Computed values

PBEsol gives InAl₂P₃ (indium aluminum phosphide) (P3m1, no. 156) (at the lattice parameters of InAl₂As₃) a calculated band gap of 1.19 eV. PBEsol predicts that zinc-blende GaAs (F-43m) has a calculated band gap of 0.43 eV. Experimentally, GaAs (F-43m) has a band gap of 1.42 eV (zincblende, 300 K, spectroscopic ellipsometry).